Crystal	Symmetry	Case	measured	Functional	Remark	Highest optical phonon frequency at Γ [1/cm]
Zr3Te2	I4/mmm, #139	-	-	optPBE-vdW	without LO-TO splitting	209
Pb2TiNbO6	P4/mmm, #123	+2% (001) biaxial strain	-	HISS	without LO-TO splitting	650
hexagonal TaSi2	-	-	-	DFT (r2SCAN)	without LO-TO splitting	409
CdHgZn5Se7	R3m, #160	-	-	MACE-MPA-0+D3(BJ) (machine-learned potential)	without LO-TO splitting	233
Lu10CuAu	I4/mmm	+2.4% uniaxial strain along [001], other dimensions held	-	PET-OMAD-S (machine-learned potential)	without LO-TO splitting	108
Ti2PtAl3	P3m1	-	-	SevenNet-0 (machine-learned potential)	without LO-TO splitting	380
In2BiSbSe4	P2/m, #10	-	-	DFT-LDA	without LO-TO splitting	138
Fe3InAl2	P4/mmm	-	-	DFT (PBEsol)	without LO-TO splitting	343
AuCd-type MoIr	-	-1% (001) biaxial strain	-	DFT (PBEsol)	without LO-TO splitting	228
Ra2YMoO6	Fm-3m, #225	-0.75% (001) biaxial strain	-	DFT (PBEsol)	without LO-TO splitting	764
LiAsF6	C2/m, #12	-	LiAsF6 (R-3): highest zone-centre phonon = 712 cm⁻¹ (powder, infrared absorption)	DFT (PBEsol)	without LO-TO splitting	660
CdAg2VS4	I-4	-	-	DFT (r2SCAN)	without LO-TO splitting	406
BaPbW2O8	I-4m2, #119	-	-	DFT (PBEsol)	without LO-TO splitting	948
Mg5STe4	I-4, #82	-	-	PET-MAD-S 1.6 (machine-learned potential)	without LO-TO splitting	314
Sn3Si5GeC3	Cm, #8	+1.5% (001) biaxial strain	-	DFT (PBEsol)	without LO-TO splitting	705
TaW2B6	R-3m, #166	-	-	DFT (r2SCAN)	without LO-TO splitting	899